First-principles data

At the r²SCAN+rVV10 level, Mn₃P₄Ru₃Zn (P6̄m2) shows a density of states within about 0.4 eV of the Fermi level of 0.456 states/eV per atom, a spin polarisation near the Fermi level of -13.15 % and a largest spin moment on one atom of 3.165 μB.

At the AM05 level, monoclinic KO3Cl (P21/m) (remark: doubtful: it includes the strain energy of another functional's geometry) shows a formation energy of -0.76 eV per atom. When it is measured, the formation enthalpy is -397.7 kJ/mol (298.15 K, National Bureau of Standards evaluation of thermochemical measurements).

According to PBEsol, a neutral Zn-on-Al antisite (ZnAl) in AlZn₃ (I4/mmm) (32-site supercell, μ_Zn at the Zn-rich limit) has a formation energy of 0.10 eV.

According to r2SCAN, CuTe₄Ti₂ (I4₁/amd) has a density of states within about 0.4 eV of the Fermi level of 0.493 states/eV per atom, a spin polarisation near the Fermi level of 69.98 % and a largest spin moment on one atom of 0.613 μB.

According to r²SCAN+rVV10, the (110) B₂CS surface (I4̄2d) (10.2 Å thick film) has a surface energy of 1.94 J/m².

At the r2SCAN level, Ag₂LaY (P4/mmm) shows a formation energy of -0.31 eV per atom.

According to PBEsol, S-site Si (SiS) (site 6 of 8) in zinc monosulfide (P3m1) (substitution level 1/24) (remark: doubtful) has a net spin moment of the cell of 0.241 μB and a largest spin moment on one atom of 0.043 μB.

According to HISS, the (101̄1) Co₂Sn₄Zn surface (R3̄m) (7.2 Å thick film) has a density of states within about 0.2 eV of the Fermi level of 0.366 states/eV per atom.

At the r2SCAN level, Au₃CuMg₄ (R3̄m) shows a lattice constant a of 4.570 Å, a lattice constant c of 22.50 Å, a density of 9.200 g/cm³, a mean distance to the nearest neighbour of 2.763 Å and a shortest distance between two atoms of 2.723 Å.

According to HSE06, a neutral N vacancy (VN) (next to 3 In, 1 Sc and 2 Y) in ordered YSc₁.₅In₁.₅N₄ (Cmm2) (32-atom host supercell, chemical potentials taken from the elemental phases) (remark: doubtful: it includes the strain energy of another functional's geometry) has a formation energy of 2.34 eV.

At the HSE06 level, C₅Ca₄FeNi₂ (C2/m) (remark: not the ground state; doubtful: the cell isn't fully relaxed) shows a formation energy of -0.16 eV per atom.

At the PBEsol level, a neutral N interstitial in Mg2TiSn (P4/mmm) (32-atom cell) shows a density of states within about 0.4 eV of the Fermi level of 0.709 states/eV per atom.

At the HSE06 level, a neutral Zn vacancy (VZn) in RhYZn₄ (F4̄3m) (24-atom host supercell, chemical potentials taken from the elemental phases) (remark: doubtful: it includes the strain energy of another functional's geometry) shows a formation energy of 1.45 eV.

According to r²SCAN+rVV10, Ru-site Mo (MoRu) in Al₅CoNi₂Ru₂ (P4/mmm) (substitution level 1/8) (remark: doubtful: it includes the strain energy of another functional's geometry) has a substitution energy of 1.95 eV.

At the r2SCAN level, Pd₃Se (Cmcm) shows a density of states within about 0.4 eV of the Fermi level of 0.510 states/eV per atom.

At the HSE06 level, the (110) Fe₃Ni₈ surface (C2/m) (9.5 Å thick film) shows a calculated band gap of 0.00 eV.

At the HSE06 level, Cu₂Ru₃TaTi₄ (Cm) shows a density of states within about 0.4 eV of the Fermi level of 0.414 states/eV per atom.

According to LDA, a neutral P vacancy (VP) in As₃Ga₆P₂Sb (Pmm2) (cell size N_atoms = 24) (remark: doubtful) has a net spin moment of the cell of 0.182 μB and a largest spin moment on one atom of 0.037 μB.

According to rev-vdW-DF2, ordered Sn₀.₅Ge₀.₅HfBr₆ (C2/m) (remark: doubtful) has a hole mass (harmonic mean over directions) of 0.508 m_e.

At the AM05 level, CoRh₂Ti (C2/m) shows a density of states within about 0.4 eV of the Fermi level of 1.119 states/eV per atom, a spin polarisation near the Fermi level of -5.59 % and a largest spin moment on one atom of 0.189 μB.

At the SCAN+rVV10 level, the (100) beta-silver gallate surface (10.9 Å thick film) shows an ionization energy of 5.74 eV.

According to r2SCAN, Ni-site Ca (CaNi) in L12 Ni₃Sn (4.17% Ca doping) has a lattice constant a of 3.738 Å, a mean distance from the doped site to its 12 nearest neighbours of 2.763 Å and a change in volume per atom of 4.052 %.

At the PBEsol level, ClF₄Ge₂IK₂ (Pm) shows a mean distance from Cl to its nearest neighbour of 2.396 Å and a mean distance from I to its nearest neighbour of 2.936 Å.

At the vdW-DF2 level, the (001) surface of ReTe2 (Pa-3) (6.5 Å film) shows a density of states within about 0.2 eV of the Fermi level of 0.632 states/eV per atom.

At the TM level, C₂N₅Nb₆W (P1) shows a density of states within about 0.4 eV of the Fermi level of 0.311 states/eV per atom.

According to HSE06, ordered Rb₀.₅K₀.₅GeH₃ (Pm) has a volume of 18.4 Å³ per atom.

At the PBEsol level, Rb2SiF6 (Fm-3m) shows a volume of 16.5 Å³ per atom.

According to AM05, the (111) GaRh₃ surface (Pm3̄m) (13.1 Å thick film) (remark: doubtful: it includes the strain energy of another functional's geometry) has a surface energy of 1.85 J/m².

At the HSE06 level, a neutral In vacancy in Zr2InC (R-3m) (52-atom cell) shows a density of states within about 0.4 eV of the Fermi level of 0.282 states/eV per atom.

At the SG4 level, the (0001) polonium surface (R3̄m) (12.6 Å thick film) shows a surface energy of 0.48 J/m².

At the vdW-DF2 level, Au substituting for Pt in WMoPt2 (P4/mmm) (1 in 16) shows a density of states within about 0.4 eV of the Fermi level of 0.802 states/eV per atom.

According to MACE-MPA-0 (machine-learned potential), a neutral La-on-Rh antisite (LaRh) (site 2 of 2) in LaP₂Rh₂ (P3₂21) (30-atom host supercell, chemical potentials taken from the elemental phases) has a formation energy of 2.21 eV.